Simulation summary

Within r2SCAN+rVV10 with HSE06 band edges, a Te vacancy (V_Te) in SbScTe₃ [No. 62] (site 4c at 0.29 0.25 0.21, in the growth that favours it most) (remark: further charges may be stable) is found to have a ΔEf(q = +2) with the Fermi energy at the VBM of 1.13 eV, a ΔEf(q = +1) with the Fermi energy at the VBM of 1.49 eV, a ΔEf(q = 0) with the Fermi energy at the VBM of 1.52 eV, a ΔEf(q = -1) with the Fermi energy at the VBM of 2.06 eV and a ΔEf(q = -2) with the Fermi energy at the VBM of 2.88 eV.
An Al-on-Ge antisite defect (Al_Ge) in kyanite-type Al₂GeO₅ (site 2i at 0.31 0.29 0.67) was studied in r2SCAN with HSE06 band edges (remark: further charges may be stable), where its ε(0/−) − Ev equals 1.83 eV and its Ec − ε(0/−) equals 4.21 eV.
As on the S site (As_S) in titanium trisulfide [No. 11] (site 2e at 0.03 0.25 0.82) was studied in r2SCAN+rVV10 with HSE06 band edges (remark: further charges may be stable), where its full width at half maximum of the emission band at 300 K for hole capture at charge -1 equals 0.25 eV.
Within r2SCAN+U, BaMn₂O₅Y [No. 123] is found to have a cell volume per atom of 13.1 Å³ per atom. In the lab, BaMn2O5Y (P4/nmm) shows a volume of 13.08 Å³/atom (diffraction).
Mg on the Y site (Mg_Y) in O₆ScY₃ [No. 148] was studied in r2SCAN with HSE06 band edges (remark: further charges may be stable), where its ε(0/−) − Ev equals 1.26 eV and its Ec − ε(0/−) equals 4.95 eV.
Within r2SCAN meta-GGA, an orthorhombic rhodium silicide(101) slab (Si termination above Si and 2 Rh) is found to have an out-of-plane displacement of outer silicon atoms (positive away from the slab centre) of -0.11 angstrom.
The Hf-vacancy pair (Hf_Si–V_Si) in quartz (silicon dioxide) [No. 154] was studied in HSE06 hybrid DFT (remark: the host may rearrange around Hf_Si–v_Si(-1); Hf_Si–v_Si can rearrange into a lower defect), where its E_bind for Hf_Si× + V_Si′ ⇌ (Hf_Si-V_Si)′ (isolated defects minus complex) equals 4.28 eV.
Within HSE06 hybrid DFT, Se on the I site (Se_I) in rhenium(III) iodide [No. 11] (site 2e at 0.46 0.25 0.56) is found to have an ε(0/−) − Ev of 0.90 eV and an Ec − ε(0/−) of 0.43 eV.
Sb₅Sn₄Zn [No. 160] was studied in r2SCAN+rVV10, where its E_exf per unit area equals 16.9 meV Å⁻², its energy cost per atom of exfoliating a layer equals 28 meV per atom, its exfoliation energy for a more favorable stacking order equals 37.2 meV Å⁻², its density of states D(EF) of the free-standing layer equals 0.40 per eV per atom and its vacuum level difference between the two sides of the monolayer equals 0.21 eV.
The (110) surface of Sr3LaP3 [P213] (ending in P over SrLaP2, from the bulk band edges) was studied in r2SCAN+rVV10, where its electron affinity (EA) equals 2.42 eV.
A neutral Ru vacancy (V_Ru) in Cu₃LaO₁₂Ru₄ [No. 204] (Ru-rich) was studied in r2SCAN meta-GGA, where its E_f (unrelaxed) equals 3.59 eV and its ΔM_tot equals 2 μ_B.
Within r2SCAN meta-GGA, the (11-20) surface of delafossite CuInO2 [R-3m] (ending in CuInO2 over CuInO2, from the bulk band edges) is found to have an electron affinity (EA) of 3.71 eV.